DFT results

Q: What does DFT-HSE06 give for CsBi(CO3)2 (space group C2/c, monoclinic)?
A: The calculated VBM–CBM gap is 5.65 eV.

Task: estimate the HSE06+D3 result for CuSbTeSe (space group Pnma, orthorhombic).
Answer: calculated VBM–CBM gap 1.01 eV

Q: What does DFT-HSE06 give for KGa5SnP6 (space group R3m)?
A: The calculated VBM–CBM gap is 0.99 eV.

Task: estimate the DFT-r2SCAN result for Pd3GeO8 (space group R-3m, rhombohedral).
Answer: calculated VBM–CBM gap 1.79 eV

Q: What does DFT-HSE06 give for KLuMg6Se4S4 (space group P-3m1, trigonal)?
A: The calculated VBM–CBM gap is 2.95 eV.

Q: What does r2SCAN0 give for HgSi2O5 (space group P21/c, monoclinic)?
A: The calculated VBM–CBM gap is 6.38 eV.

In the lab, Be2SiO4 (R-3) shows a band gap of 8.5 eV (single crystal, 300 K, estimate from VUV reflection and luminescence excitation spectra).
Task: estimate the DFT-HSE06 result for beryllium silicate (space group Pmn21, orthorhombic).
Answer: calculated VBM–CBM gap 8.12 eV

Experimentally, GeS2 (phase not stated) has a band gap of 3.4 eV.
Task: estimate the HSE06 with spin-orbit coupling result for germanium disulfide (space group P42/nmc, tetragonal).
Answer: calculated VBM–CBM gap 2.26 eV